Calculated properties

DFT (PBEsol) predicts that the Ni-Al compound NiAl2 in P21/m has a calculated band gap of 0.00 eV. GW (G₀W₀@HSE06) gives CsKH2S2 in Pm (+2% equibiaxial strain in (100), other strain components zero) a calculated band gap of 5.70 eV. DD-r2SCANH gives cubic hafnium(IV) nitride a calculated band gap of 1.88 eV. When it is measured, the band gap is 1.8 eV (at an unstated temperature, by x-ray absorption and emission). optB86b-vdW predicts that Cu2SnTe3 in Imm2 (at 4.5 GPa) has a calculated band gap of 0.00 eV.